Calculated properties

| compound | symmetry | system | method | result | lab value |
|---|---|---|---|---|---|
| MgZr2Mo intermetallic | P4/mmm | +0.75% uniaxial strain along [001] | PET-MAD-S 1.6 (machine-learned potential) | cell volume per atom 21.2 Å3/atom | - |
| Fe3Sn | P63/mmc | +1% uniaxial strain along [1-100] | PBEsol | density of states within about 0.2 eV of the Fermi energy 0.665 states/eV per atom; spin polarisation of the electronic states near the Fermi level -5.85 %; maximum atom-resolved spin moment 2.252 Bohr magnetons; total energy per atom referenced to zero strain 0.659 meV atom⁻¹; uniaxial tensile stress (negative in compression) 1.452 GPa | unstrained Fe3Sn (P63/mmc): ordered moment 2.2 μB (for Fe, saturation magnetisation) |